Within DFT-PBEsol, t-lanthanum vanadate (+1% uniaxial strain parallel to [001]) is found to have a cell volume per atom of 15.0 Å³/atom. In experiments on unstrained LaVO4 (P21/c), the volume is 13.91 Å³/atom (diffraction). Within DFT-PBEsol, B3PAsSb [Cm] (+1.6% uniaxial strain parallel to [100]) is found to have a cell volume per atom of 14.3 Å³/atom. YRbSe2 [R3m] was studied in PET-OMat-S (machine-learned potential), where its cell volume per atom equals 31.3 Å³/atom. Within DFT (LDA), PbHf [Cmcm] is found to have a cell volume per atom of 23.3 Å³/atom.